BLYP+SOC gives LiTiPdIn (F-43m) an average volume per atom of 17 Å³ per atom.
r2SCAN predicts that wurtz-kesterite Li2ZnGeSe4 has an average volume per atom of 23 Å³ per atom. In the lab, Li2ZnGeSe4 (Pc) shows a volume of 23.15 Å³/atom (296 K, diffraction).
MEAM (force field) predicts that PdCu2 (C2/m) (under uniaxial strain of +1.2% in the [100] direction) has a lowest q = 0 optical phonon frequency ν_opt (minus sign if imaginary) of 110.0 cm^-1.
PBEsol gives Sn2CSi (C2) a mean density of states in a window of roughly ±0.2 eV centred on EF of 0.288 states/eV per atom.
PBEsol predicts that ordered NaCd0.5Zn0.5P (P-6m2) has a C33 of 29.94 GPa, a C44 of 15.70 GPa, a ν_VRH of 0.253, an aggregate compressional wave velocity VP of 4.355 km/s, a polycrystalline transverse sound velocity of 2.506 km/s and a θD from elastic constants of 299.5 K.
PET-OMat-S (machine-learned potential) predicts that GaN (under uniaxial strain of +1.2% in the [1-100] direction) has a strain energy of 1.581 meV/atom and a uniaxial stress (+ tensile, − compressive) of 3.607 GPa.
HSE06+BSE gives Sr2H2O2ClBr (P3m1) a real part of the complex refractive index at 589 nm with excitonic effects of 1.860.
rev-vdW-DF2 predicts that pyrite-type PtSb2 (Pa-3) (-2.25% biaxial strain in the (001) plane) has an average volume per atom of 22 Å³ per atom. In experiments on unstrained PtSb2 (Pa-3), the volume is 22.28 Å³/atom (diffraction).
PBEsol predicts that ordered TiPtGe0.5Si0.5 (R3m) has a lowest q = 0 optical phonon frequency ν_opt (minus sign if imaginary) of 89.96 cm^-1.
PBEsol predicts that Lu2S2O6ClF (Pm) has a ΔHf of -2.4 eV per atom.
HSE06 gives TiTaGaC (P-3m1) ((0001)-plane biaxial strain: +1.5%) a calculated E_gap of 0.0 eV.
r2SCAN+D3(BJ) predicts that KGaSiS4 (I-4) has a lowest q = 0 optical phonon frequency ν_opt (minus sign if imaginary) of 81.36 cm^-1, a mean clamped-ion dielectric constant of 4.402, a polarization-averaged long-wavelength refractive index of 2.098 and a birefringence Δn (ne − no) of -0.064.
vdW-DF-cx predicts that In3GaAlSb5 (R3m) has a mean density of states in a window of roughly ±0.2 eV centred on EF of 0.039 states/eV per atom.
WC predicts that Cs3ClBr2 (P-3m1) has an average volume per atom of 45 Å³ per atom.
DD-RSH-CAM predicts that RbHS (P21/m) has a calculated minimum direct band gap of 5.922 eV.
r2SCAN+D3(BJ) predicts that ZrTe3 (P21/m) has an average volume per atom of 29 Å³ per atom. In the lab, it shows a volume of 28.95 Å³/atom (293 K, diffraction).
PBEsol predicts that LiAgAl2Te2Se2 (C2) has a GH of 16.28 GPa, a Hill Young's modulus EH of 43.43 GPa, a max. Γ phonon freq. (computed cell) of 387.7 cm^-1, an enthalpy of mixing ΔH_mix from the I-42m end members LiAgAl2Se4 and LiAgAl2Te4 of 4.874 meV/atom, a ν_VRH of 0.334 and an aggregate compressional wave velocity VP of 3.752 km/s.
WC predicts that ordered Sr0.5Ca0.5GeSe2 (P2/m) (+2.4% biaxial strain parallel to (001), zero out-of-plane strain) has a strain energy of 10.66 meV/atom and a mean biaxial stress (tension positive) of 2.701 GPa.
r2SCAN gives BeMgZn2S4 (P-42m) ((100)-plane biaxial strain: -1%) a cell length c of 5.208 Å, a mass per unit volume of 3.240 g/cm³, a nearest-neighbor distance averaged over all atoms of 2.225 Å, a shortest S–X distance (X in the first shell) of 2.145 Å, a distance from S to its farthest first-shell neighbor of 2.403 Å and a lattice strain perpendicular to the (100) planes of 1.098 %.
PET-MAD-S 1.6 (machine-learned potential) gives ScPdGaAl4 (P4/mmm) a GH of 53.30 GPa, a Hill Young's modulus EH of 132.9 GPa, a C11 of 190.8 GPa, a C12 of 21.82 GPa, a C13 of 53.51 GPa and a C33 of 147.5 GPa.
PBEsol gives AgY2AsTe2 (I-4m2) a lowest q = 0 optical phonon frequency ν_opt (minus sign if imaginary) of 15.86 cm^-1.
r2SCAN predicts that PtCo4Pd (P2/m) has an average volume per atom of 12 Å³ per atom.
r2SCAN+rVV10 gives As2S2Se (R3m) a ΔHf of -0.1 eV per atom.
LDA predicts that ScInS2 (P63/mmc) has a calculated E_gap of 0.4 eV.